Computed values

Formula; Symmetry; System; Theory; Remark; Result; expt.
orthorhombic Cu2 S3 Sn1(010) surface; Fdd2; 17.1-Å-thick slab; GGA-PBEsol; -; E_vac − E_CBM 4.8 eV; -
monoclinic ordered Sr0.5Ca1.5Si0.5Ge0.5; Pm; -; HSE06; -; "calculated density 2.907 g/cm^3; average nearest-neighbor distance 3.070 Å; lattice parameter a 7.922 Å; b lattice parameter 4.893 Å; c 9.096 Å; conventional unit-cell parameter β 90.00 deg"; -
Hf4PdCu; P4/mmm; neutral H interstitial, 54-atom cell, from the pure elements; AM05; doubtful: it includes the strain energy of another functional's geometry; E_form -0.7 eV; -
orthorhombic Cl1 O1 Ti1; Pmmn; -; LDA; -; density of states within about 0.2 eV of the Fermi energy 0.513 states/eV per atom; -
tetragonal Cr1 Ga3 Ti4; I4/mmm; vanadium on the Ti site, substituted fraction x = 1/16; r2SCAN+SOC; -; energy of substitution 0.8 eV; -
monoclinic Co2 Ni3 Pt5; C2/m; -; GGA-PBEsol; -; formation energy -0.1 eV per atom; -
orthorhombic Al1 Ru6 Ti5; Immm; H_{i}^{0}, cell size N_atoms = 24; AM05; -; density of states within about 0.4 eV of the Fermi energy 0.273 states/eV per atom; -
monoclinic C3 Ge1 Si3 Sn1; Pm; Sb_{Sn}, substituted fraction x = 1/4; vdW-DF-C09; -; density of states within about 0.4 eV of the Fermi energy 0.103 states/eV per atom; -
CuAuF5; C2/c; -; GW (G0W0@r2SCAN); -; "calculated maximum bandgap in the neighbourhood of the Fermi energy 4.297 eV; calculated HOMO-LUMO energy gap ΔE_HL 4.297 eV"; -
tetragonal Al1 Ba1 Ga1 Te4(100) surface; P4/nbm; 16.8-Å-thick slab; r2SCAN+D4; -; E_vac − E_CBM 4.0 eV; -
Hf3SnTe4; I4mm; -; r2SCAN+rVV10; -; "Voigt–Reuss–Hill shear modulus 26.63 GPa; polycrystalline Young's modulus (Hill) 65.63 GPa; ν_VRH 0.232"; -
tetragonal ordered PdNiGe0.5Si0.5; P4mm; Ge_{Pd}^{0} (next to 4 Ge, 4 Ni, 4 Pd and 1 Si), cell size N_atoms = 24; mBEEF; -; density of states within about 0.4 eV of the Fermi energy 0.340 states/eV per atom; -
trigonal Ag1 Pt8; P-31m; -; rMS-RPBEl; doubtful: it includes the strain energy of another functional's geometry; formation energy 0.0 eV per atom; -
orthorhombic Cu2 Ge1 Te4 Tl2(110) surface; Fmm2; 16.5-Å-thick slab; HISS; doubtful: it includes the strain energy of another functional's geometry; surface formation energy 0.1 J/m²; -
SrNiF6; R-3m; -; GGA-PBEsol; -; average volume per atom 12 Å³/atom; volume = 12.02 Å³/atom (diffraction)
cubic K1 O3 Ta1; Pm-3m; Pt_{Ta}, substituted fraction x = 1/7; GGA-PBEsol; -; "total spin moment per cell 0.999 μB; highest spin magnetic moment among all atomic sites 0.329 μB"; -
CsCl-type RuSi; -; Sb_{Ru}, substituted fraction x = 1/16; rMS-RPBEl; -; energy of substitution 6.7 eV; -
monoclinic Br2 O1 Y2; C2/m; -; rev-vdW-DF2; -; formation energy -2.5 eV per atom; -
monoclinic ordered In0.75Al0.25As0.25Sb0.75; C2; Al_{As}^{0}, 48-atom supercell, referenced to the pure elements; PET-OMAD-S (machine-learned potential); -; E_form 2.0 eV; -
rhombohedral ordered In0.2Ga0.2Al0.6P(11-20) surface; R3m; 7.8-Å-thick slab; r²SCAN; -; calculated direct band gap 1.863 eV; -
orthorhombic Co6 Hf1 Si6 Ti1 Zr1; Fmm2; -; GGA-PBEsol; -; "density of states within about 0.4 eV of the Fermi energy 0.583 states/eV per atom; ΔE_mix vs. Fmmm Co6HfZr2Si6 and Fmmm Co6HfTi2Si6 1.799 meV per atom"; -
hexagonal In3 Ir2 Mg3 Rh1; P-62m; B_{i}^{0}, 27-atom supercell, referenced to the pure elements; HSE06; doubtful: it includes the strain energy of another functional's geometry; E_form -0.7 eV; -
perovskite GdInO3; -; -; GGA-PBEsol; -; total magnetic moment per atom 1.4 μB/atom; -
trigonal ordered Ga0.5Al0.5Se0.5S0.5; P3m1; 2D sheet, 4 ML; N12-SX; -; calculated direct band gap 1.926 eV; -